Computed values

BeAlVO4 in P4122 by DFT-HSE06 -> theoretical energy band gap 1.72 eV
Hg2Ta2O7 in Fd-3m by DFT-HSE06 -> theoretical energy band gap 2.10 eV [expt.: band gap 1.8 eV (n-type electrode)]
LiSmSi in P4/nmm, #129 by vdW-DF-cx (remark: 4f levels left out) -> theoretical energy band gap 0.00 eV
CaSO3 in P21/c by DFT-HSE06 -> theoretical energy band gap 4.63 eV
Tl₂Ti₄O₉ in C2/m, #12 by DFT-HSE06 -> theoretical energy band gap 3.82 eV
AgCdGaTe₃ in Cm, #8 by HSEsol -> theoretical energy band gap 0.71 eV
Sr₃AsCl₃ in Pm3̄m, #221 by DFT-HSE06 -> theoretical energy band gap 2.42 eV
CsBiHf₂S₆ in Pnma, #62 by DFT-HSE06 -> theoretical energy band gap 1.94 eV
Ca4Ni3O10 in P21/c by DFT-HSE06 -> theoretical energy band gap 2.28 eV
ScAl₃C₃ in Pnma, #62 by GW (G0W0 from r²SCAN) -> theoretical energy band gap 1.04 eV
Zn₇AlOF₁₅ in Pmm2, #25 by an optimally tuned hybrid with spin-orbit coupling -> theoretical energy band gap 6.69 eV
ThHfO₄ in P2/c, #13 by DFT-HSE06 -> theoretical energy band gap 6.34 eV
lithium bismuthate in R3̄, #148 by DFT-HSE06 -> theoretical energy band gap 2.67 eV [expt.: LiBiO3 (Pccn): optical gap 1.8 eV (diffuse reflectance)]
Fe2TiSi in Fm-3m, start: HSE06 by GW (G0W0 from HSE06) -> theoretical energy band gap 1.20 eV [expt.: Fe2TiSi (full Heusler L2_1, Fm-3m): band gap 0.4 eV (film, 300 K, optical absorption)]
Cd₃I₅ in C2/m, #12 by r²SCANh -> theoretical energy band gap 2.86 eV
CaNb₂O₄ in Pbcm, #57 by DFT-r2SCAN -> theoretical energy band gap 1.52 eV
Mg₂CdB₃₀C₆N₂₄ in P3̄, #147 by DFT-HSE06 -> theoretical energy band gap 1.84 eV
SnSeS in R3m, #160 by HSE06+D3 -> theoretical energy band gap 1.26 eV [expt.: SnSeS (alloy, P-3m1): band gap 1.59 eV (nanostructure, diffuse reflectance)]
NaYZn₂S₄ in P3̄m1, #164 by DFT-HSE06 -> theoretical energy band gap 2.99 eV
Ca6C9H9Br10Cl2 in P-3 by DFT-r2SCAN -> theoretical energy band gap 2.56 eV
CsK₃Si₂As₄ in Pmma, #51 by DFT-HSE06 -> theoretical energy band gap 1.30 eV
Al₂HfSiSe₄ in P3̄m1, #164 by DFT-HSE06 -> theoretical energy band gap 0.63 eV
Cs2TeI6 in Fm-3m by HSE06 with spin-orbit coupling -> theoretical energy band gap 1.74 eV [expt.: optical gap 1.52 eV (optical)]
SmAgTe2 in P21/c by r²SCAN+rVV10 (remark: 4f levels left out) -> theoretical energy band gap 0.99 eV